First-principles data

| compound | space group | case | theory | result | measured |
|---|---|---|---|---|---|
| BaCaSi | Pnma | - | r2SCAN+rVV10 | energy of formation -0.55 eV per atom | - |
| YAlSi | I41md, No. 109 | no spin | r2SCAN+rVV10 | volume 20.2 Å³ per atom | YAlSi (Cmcm): volume 19.57 Å³/atom (diffraction) |